Computed values

With PET-OMat-S (machine-learned potential), we obtain for Ti2VN3 (I4/mmm) an average volume per atom of 9 Å3/atom.

Calculations on hafnium zirconate (P21/m) with DFT (PBE) yield an average volume per atom of 11 Å3/atom.

With MACE-MPA-0 (machine-learned potential), we obtain for CuNi3Al4 (Im-3m) an average volume per atom of 12 Å3/atom.

Calculations on GeBiInTe4 (R3m) with rev-vdW-DF2 yield an average volume per atom of 31 Å3/atom.

With SevenNet-0 (machine-learned potential), we obtain for PtNiAl2 (Pmn21) an average volume per atom of 14 Å3/atom.

With DFT (LDA), we obtain for CdSnI4 (C2/m) an average volume per atom of 36 Å3/atom.

With DFT (PBEsol), we obtain for NaScNCl (R3m) an average volume per atom of 16 Å3/atom.

With PBE+D3(BJ), we obtain for WSTe (R3m) an average volume per atom of 21 Å3/atom.

With DFT (PBEsol), we obtain for Y2AlGaO6 (R3) an average volume per atom of 11 Å3/atom.

With EAM (force field), we obtain for Fe2CoNi (Pmma) an average volume per atom of 11 Å3/atom.

With PBE+D3(BJ), we obtain for 1T-hafnium(IV) selenide an average volume per atom of 24 Å3/atom.

Calculations on FeS (P4/nmm) with PBE+D3(BJ) yield an average volume per atom of 15 Å3/atom. Experimentally, FeS (P4/nmm) has a volume of 16.98 Å³/atom (diffraction).

With DFT (r2SCAN), we obtain for rock-salt scandium mononitride (Fm-3m) an average volume per atom of 11 Å3/atom. Experimentally, it has a volume of 11.39 Å³/atom (diffraction).

Calculations on Ti2Pt2GeSi (R3m) with DFT (PBEsol) yield an average volume per atom of 17 Å3/atom.

With PBE+D3(BJ), we obtain for YTaBr8 (P2) an average volume per atom of 33 Å3/atom.

With revPBE, we obtain for CuZn (R-3m) an average volume per atom of 13 Å3/atom. As measured, CuZn (Pm-3m) has a volume of 12.77 Å³/atom (diffraction).

With DFT (PBEsol), we obtain for Zr2GaSb (Amm2) an average volume per atom of 20 Å3/atom.

Calculations on SnGeO4 (Cmmm) with DFT (r2SCAN) yield an average volume per atom of 11 Å3/atom.

With DFT (PBE), we obtain for YAl2Sc4N7 (C2/m) an average volume per atom of 11 Å3/atom.

With DFT (r2SCAN), we obtain for Ga2Al2PNSb2 (P2) an average volume per atom of 21 Å3/atom.

Calculations on Fe2PtPd (Pmmm) with EAM (force field) yield an average volume per atom of 13 Å3/atom.

Calculations on FeB-type titanium monosilicide with DFT (PBEsol) yield an average volume per atom of 15 Å3/atom.

Calculations on Zn4S3O (P-43m) with DFT (PBE) yield an average volume per atom of 18 Å3/atom.

Calculations on Sr2ZrSnO6 (P4/mbm) with PET-OMat-S (machine-learned potential) yield an average volume per atom of 14 Å3/atom.

With PET-OMat-S (machine-learned potential), we obtain for In3Sn (Cm) an average volume per atom of 31 Å3/atom.

With DFT (PBE), we obtain for gold (Im-3m) an average volume per atom of 18 Å3/atom. In experiments on Au (Fm-3m), the volume is 16.96 Å³/atom (diffraction).

Calculations on CdZn2O3 (C2) with DFT (PBE) yield an average volume per atom of 14 Å3/atom.

With DFT (PBE), we obtain for Rb2SnBr5Cl (I4mm) an average volume per atom of 36 Å3/atom.

With rev-vdW-DF2, we obtain for Sn2SSe (P21/m) an average volume per atom of 26 Å3/atom.

With rigid-ion Morse (force field), we obtain for orthorhombic strontium tin oxide (Pnma) an average volume per atom of 13 Å3/atom. Experiment gives it a volume of 13.07 Å³/atom (diffraction).

With PET-MAD-S 1.6 (machine-learned potential), we obtain for Sn2Si3CGe4 (Cm) an average volume per atom of 21 Å3/atom.

With PET-MAD-S 1.6 (machine-learned potential), we obtain for Ru3RhAl4 (Im-3m) an average volume per atom of 13 Å3/atom.